Computed values

* Y$_{3}$InN$_{4}$ (Pm$\bar{3}$m), on the lattice of Sc3InN4: LDA bulk modulus 378 GPa
* LaIrGe (I4$_{1}$md): SevenNet-l3i5 (machine-learned potential) bulk modulus 104 GPa
* Ni3Sn3Si (Cm): PET-OMat-S (machine-learned potential) bulk modulus 105 GPa
* InGa$_{2}$P$_{3}$ (P6$_{3}$mc), on the lattice of InGa2As3: PBE bulk modulus 35 GPa
* Mn6AuZnN2 (P4/mmm): SevenNet-0 (machine-learned potential) bulk modulus 57 GPa
* Al$_{2}$PAs (R3m): PBEsol bulk modulus 79 GPa
* SnZnS$_{2}$ (R3m): rev-vdW-DF2 bulk modulus 27 GPa
* SnSi$_{5}$ (P3m1): GFN1-xTB (tight binding) bulk modulus 76 GPa
* ZrHfN$_{2}$ (P4/mmm): MACE-MPA-0 (machine-learned potential) bulk modulus 267 GPa
* rock-salt indium mononitride: PET-OMat-S (machine-learned potential) bulk modulus 150 GPa; vs measured: bulk modulus 170 GPa
* YSc$_{2}$N$_{3}$ (C2/m): PBE bulk modulus 181 GPa
* FeRu (Pm$\bar{3}$m): revPBE bulk modulus 194 GPa
* Pd$_{2}$AuAg (C2/m): vdW-DF-cx bulk modulus 164 GPa
* rhombohedral Zn₂AsBr (R3m): optB88-vdW bulk modulus 37 GPa
* Al$_{2}$AsSb (P$\bar{4}$m2): PET-OMat-S (machine-learned potential) bulk modulus 57 GPa
* Mo2Nb3N5 (R-3m): PET-MAD-S 1.6 (machine-learned potential) bulk modulus 259 GPa